formula; space group; system; functional; theoretical minimum direct band gap [eV]; lab value
SiO2; Cc; +1.5% biaxial strain in the (001) plane; hybrid DFT (HSE06); 7.344; unstrained SiO2 (P42/mnm): optical gap 8.75 eV (single crystal, 290 K, optical absorption threshold)